[HSE06+D3] Cl (chlorine) (space group Pbca), at 4 GPa: a-axis lattice constant = 6.766 Å, unit-cell edge length b = 6.660 Å, cell parameter along the c axis = 8.202 Å, ρ = 2.548 g cm⁻³, mean distance to the closest neighbouring atom = 1.964 Å, d_min(Cl–first shell) = 1.964 Å [experimental value: Cl2 (orthorhombic, Cmce) at ambient pressure: density 2030 kg/m³]
[PBEsol] CaMn2Sb2 (space group P-3m1), +3% biaxial strain in the (0001) plane (remark: not the ground state): a-axis lattice constant = 4.299 Å, cell parameter along the c axis = 7.360 Å, ρ = 5.546 g cm⁻³, mean distance to the closest neighbouring atom = 2.695 Å, d_min(Ca–first shell) = 3.149 Å, distance from calcium to the furthest atom in its first coordination sphere = 3.149 Å [experimental value: unstrained CaMn2Sb2 (P-3m1): a = 4.536, c = 7.493 Å (single crystal, single-crystal XRD)]
[r2SCAN] Nb4GaS8 (space group F-43m), at 4 GPa: a-axis lattice constant = 9.888 Å, ρ = 4.794 g cm⁻³, mean distance to the closest neighbouring atom = 2.348 Å, d_min(Ga–first shell) = 2.268 Å, distance from gallium to the furthest atom in its first coordination sphere = 2.268 Å, ΔV/V = -4.061 % [experimental value: Nb4GaS8 (F-43m) at ambient pressure: a = 9.985 Å (293 K, diffraction)]
[r2SCAN] AuBiOS (space group Cmme): a-axis lattice constant = 5.650 Å, unit-cell edge length b = 5.671 Å, cell parameter along the c axis = 9.215 Å, ρ = 10.21 g cm⁻³, mean distance to the closest neighbouring atom = 2.368 Å, d_min(Bi–first shell) = 2.349 Å
[r2SCAN] Ta5Ga3 (space group I4/mcm), -0.8% biaxial strain in the (110) plane: a-axis lattice constant = 10.20 Å, cell parameter along the c axis = 5.055 Å, ρ = 14.07 g cm⁻³, mean distance to the closest neighbouring atom = 2.652 Å, d_min(Ga–first shell) = 2.527 Å, distance from gallium to the furthest atom in its first coordination sphere = 2.931 Å [experimental value: unstrained Ta5Ga3 (I4/mcm): a = 10.22, c = 5.112 Å (single crystal, 293 K, single-crystal X-ray diffraction)]
[r2SCAN] Zn₂SnSe₄ (space group I4̄): a-axis lattice constant = 5.626 Å, cell parameter along the c axis = 11.35 Å, ρ = 5.227 g cm⁻³, mean distance to the closest neighbouring atom = 2.479 Å
[PBEsol] LaMn2GeSi (space group I4mm): a-axis lattice constant = 3.982 Å, cell parameter along the c axis = 10.68 Å, ρ = 6.850 g cm⁻³, mean distance to the closest neighbouring atom = 2.516 Å, d_min(Ge–first shell) = 2.416 Å, distance from germanium to the furthest atom in its first coordination sphere = 2.416 Å
[rev-vdW-DF2] ZnCd₂Sn₃O₆ (space group P4mm): a-axis lattice constant = 4.009 Å, cell parameter along the c axis = 12.84 Å, ρ = 5.973 g cm⁻³, mean distance to the closest neighbouring atom = 2.190 Å, d_min(Sn–first shell) = 2.243 Å, distance from tin to the furthest atom in its first coordination sphere = 2.339 Å
[PBEsol] HoBi₂O₄Cl (space group P4/mmm): a-axis lattice constant = 3.840 Å, cell parameter along the c axis = 8.840 Å, ρ = 8.692 g cm⁻³, mean distance to the closest neighbouring atom = 2.379 Å [experimental value: a = 3.849, c = 8.885 Å (diffraction)]
[r2SCAN] In₃Ag₂Co₂Sb₃ (space group P3m1), -3.6% uniaxial strain along [1-100]: a-axis lattice constant = 4.099 Å, cell parameter along the c axis = 14.20 Å, ρ = 8.196 g cm⁻³, mean distance to the closest neighbouring atom = 2.652 Å, d_min(In–first shell) = 2.603 Å, distance from indium to the furthest atom in its first coordination sphere = 3.188 Å
[r2SCAN+rVV10] cotunnite-type stannous chloride, started as Pnma: a-axis lattice constant = 7.802 Å, unit-cell edge length b = 4.324 Å, cell parameter along the c axis = 9.268 Å, ρ = 4.028 g cm⁻³, mean distance to the closest neighbouring atom = 2.679 Å, minimum nearest-neighbour distance for Sn = 2.644 Å [experimental value: a = 7.793, b = 4.43, c = 9.207 Å (diffraction, on the paper's own axes), density 3.95 g/cm³ (given as specific gravity)]
[HSE06] HfO₂ (hafnia) (space group Pbcn): a-axis lattice constant = 4.874 Å, unit-cell edge length b = 5.715 Å, cell parameter along the c axis = 5.206 Å, ρ = 9.642 g cm⁻³, mean distance to the closest neighbouring atom = 2.032 Å, d_min(Hf–first shell) = 2.032 Å [experimental value: HfO2 (tetragonal, P42/nmc): density 10 g/cm³]
[HSE06] BaPdSe2O6 (space group C2/c): a-axis lattice constant = 8.466 Å, unit-cell edge length b = 5.223 Å, cell parameter along the c axis = 15.92 Å, ρ = 4.699 g cm⁻³, mean distance to the closest neighbouring atom = 1.832 Å, β (conventional cell) = 92.37 ° [experimental value: a = 8.083, b = 5.221, c = 16.004 Å (single crystal, 293 K, single-crystal X-ray diffraction, on the paper's own axes)]
[r2SCAN] TiPdCuIn (space group F4̄3m): a-axis lattice constant = 6.318 Å, ρ = 8.763 g cm⁻³, mean distance to the closest neighbouring atom = 2.736 Å
[r2SCAN] MgHf₂Ni₉ (space group P4/mmm), +1.6% biaxial strain in the (001) plane: a-axis lattice constant = 3.727 Å, cell parameter along the c axis = 10.73 Å, ρ = 10.13 g cm⁻³, mean distance to the closest neighbouring atom = 2.568 Å, d_min(Ni–first shell) = 2.544 Å, distance from nickel to the furthest atom in its first coordination sphere = 2.636 Å
[r2SCAN+D3(BJ)] TaNb₂MoS₈ (space group Pmm2), -0.5% uniaxial strain along [100]: a-axis lattice constant = 3.276 Å, unit-cell edge length b = 12.20 Å, cell parameter along the c axis = 5.719 Å, ρ = 5.225 g cm⁻³, mean distance to the closest neighbouring atom = 2.442 Å, d_min(S–first shell) = 2.424 Å
[r2SCAN+D3(BJ)] TaWMo₂Se₈ (space group Imm2): a-axis lattice constant = 3.344 Å, unit-cell edge length b = 25.86 Å, cell parameter along the c axis = 5.789 Å, ρ = 7.885 g cm⁻³, mean distance to the closest neighbouring atom = 2.537 Å
[r2SCAN] ScZr₃Cu₄ (space group P4/mmm): a-axis lattice constant = 3.243 Å, cell parameter along the c axis = 13.08 Å, ρ = 6.916 g cm⁻³, mean distance to the closest neighbouring atom = 2.813 Å
[HSE06+D3] GeCl₂Br₂ (space group C2/c), at 6 GPa: a-axis lattice constant = 11.02 Å, unit-cell edge length b = 4.956 Å, cell parameter along the c axis = 9.789 Å, ρ = 4.187 g cm⁻³, mean distance to the closest neighbouring atom = 2.161 Å, d_min(Cl–first shell) = 2.106 Å
[r2SCAN] PtNiCuAl (space group Pmmm): a-axis lattice constant = 3.513 Å, unit-cell edge length b = 3.760 Å, cell parameter along the c axis = 3.808 Å, ρ = 11.37 g cm⁻³, mean distance to the closest neighbouring atom = 2.573 Å
[r2SCAN] Sc₂FeRu₃C₂P₂ (space group Cm), -0.8% biaxial strain in the (100) plane: a-axis lattice constant = 11.06 Å, unit-cell edge length b = 3.539 Å, cell parameter along the c axis = 6.713 Å, ρ = 6.760 g cm⁻³, mean distance to the closest neighbouring atom = 2.033 Å, d_min(Sc–first shell) = 2.439 Å
[r2SCAN] Cu3AuSn6 (space group R-3m), -2% uniaxial strain along [0001]: a-axis lattice constant = 4.433 Å, cell parameter along the c axis = 37.68 Å, ρ = 8.545 g cm⁻³, mean distance to the closest neighbouring atom = 2.707 Å, d_min(Au–first shell) = 2.614 Å, distance from gold to the furthest atom in its first coordination sphere = 2.892 Å
[r2SCAN] AgSn₂InTe₄ (space group P2/m), -1.5% biaxial strain in the (100) plane: a-axis lattice constant = 7.616 Å, unit-cell edge length b = 4.328 Å, cell parameter along the c axis = 7.471 Å, ρ = 6.918 g cm⁻³, mean distance to the closest neighbouring atom = 3.040 Å, d_min(In–first shell) = 3.046 Å
[r2SCAN] Hf₃TiFe₈ (space group R3m) (remark: doubtful): a-axis lattice constant = 4.938 Å, cell parameter along the c axis = 24.19 Å, ρ = 10.05 g cm⁻³, mean distance to the closest neighbouring atom = 2.599 Å
[r2SCAN] TiMnPd₆ (space group P4/mmm): a-axis lattice constant = 3.900 Å, cell parameter along the c axis = 7.823 Å, ρ = 10.35 g cm⁻³, mean distance to the closest neighbouring atom = 2.742 Å
[r2SCAN] Ba₃SrRh₂O₉ (space group P3̄m1), at 3 GPa: a-axis lattice constant = 5.719 Å, cell parameter along the c axis = 7.989 Å, ρ = 6.233 g cm⁻³, mean distance to the closest neighbouring atom = 2.126 Å, d_min(Ba–first shell) = 2.491 Å, distance from barium to the furthest atom in its first coordination sphere = 2.861 Å
[r2SCAN] Sn₄P₅N₃ (space group R3): a-axis lattice constant = 8.384 Å, cell parameter along the c axis = 10.05 Å, ρ = 5.470 g cm⁻³, mean distance to the closest neighbouring atom = 2.002 Å
[r2SCAN] MgIn₇La₄Pt₂Li₂ (space group P1), -1% biaxial strain in the (001) plane: a-axis lattice constant = 5.901 Å, unit-cell edge length b = 8.746 Å, cell parameter along the c axis = 8.823 Å, ρ = 7.763 g cm⁻³, mean distance to the closest neighbouring atom = 2.870 Å, d_min(Li–first shell) = 2.752 Å
[HSE06] K₄Au₂PBi (space group Amm2): a-axis lattice constant = 6.661 Å, unit-cell edge length b = 10.34 Å, cell parameter along the c axis = 7.623 Å, ρ = 4.998 g cm⁻³, mean distance to the closest neighbouring atom = 2.953 Å, d_min(K–first shell) = 3.422 Å
[r2SCAN+D3(BJ)] Ta₂WVS₈ (space group Imm2): a-axis lattice constant = 3.250 Å, unit-cell edge length b = 24.35 Å, cell parameter along the c axis = 5.635 Å, ρ = 6.355 g cm⁻³, mean distance to the closest neighbouring atom = 2.414 Å, d_min(W–first shell) = 2.395 Å
[HSE06+D3] C₆H₆S₆ (space group P2₁/c), at 3 GPa: a-axis lattice constant = 7.741 Å, unit-cell edge length b = 5.818 Å, cell parameter along the c axis = 9.639 Å, ρ = 2.112 g cm⁻³, mean distance to the closest neighbouring atom = 1.307 Å, d_min(C–first shell) = 1.082 Å [experimental value: C6H6S6 (P21/c): a = 8.111, b = 6.146, c = 10.242 Å (293 K, X-ray diffraction, on the paper's own axes)]
[r2SCAN] In₈As₇Sb (space group P4̄m2): a-axis lattice constant = 8.728 Å, cell parameter along the c axis = 6.158 Å, ρ = 5.538 g cm⁻³, mean distance to the closest neighbouring atom = 2.656 Å